Computed values

Task: estimate the PBE+D3(BJ) result for SeS2 in C2 (+2% biaxial strain in the (010) plane, other dimensions held).
Answer: static permittivity 9.4

Q: What does PBE give for rutile germanium oxide (+3% equibiaxial strain in (001)) (remark: doubtful)?
A: The static permittivity is 21.7.
Measurements on unstrained GeO2 (P42/mnm) find a static permittivity of 14.5 (single crystal, in the basal plane, infrared reflectance).

Q: What does PBEsol give for LiAlH4 in P-43m?
A: The static permittivity is 12.7.

Q: What does PBEsol give for beta-Ge3N4 in P63/m?
A: The static permittivity is 10.2.
Measurements on Ge3N4 (amorphous) find a static permittivity of 8 (film, vapor deposited, average over growth temperatures).

Task: estimate the PBEsol result for delafossite CuAlO2 in R-3m (+1.6% biaxial strain in the (0001) plane).
Answer: static permittivity 9.5
Experimentally, unstrained CuAlO2 (R-3m) has a static permittivity of 9.3 (single crystal, in the basal plane, infrared reflectance and fringe fit).

Task: estimate the PBE+D3(BJ) result for 1T-HfS2 in P-3m1.
Answer: static permittivity 30.1
In experiments on HfS2 (P-3m1), the static permittivity is 23.1 (CdI2 type, in the basal plane, 298 K, infrared reflectance).

Task: estimate the PBE result for Al2CS in R3m.
Answer: static permittivity 11.2

Q: What does PBEsol give for tetragonal ZrSnSr2O6 in I4/m?
A: The static permittivity is 25.9.

Q: What does LDA give for hexagonal scandium orthoaluminate in P6_3/mmc?
A: The static permittivity is 16.9.

Q: What does PBE give for rhombohedral Al7P2As5 in R3m?
A: The static permittivity is 11.2.

Task: estimate the PBE result for wurtzite aluminium nitride in P6_3mc (3 GPa).
Answer: static permittivity 8.7
In experiments on AlN (wurtzite, P63mc) at ambient pressure, the static permittivity is 9 (at 1 MHz).

Q: What does PBEsol give for Al5InAs6 in P31m?
A: The static permittivity is 12.3.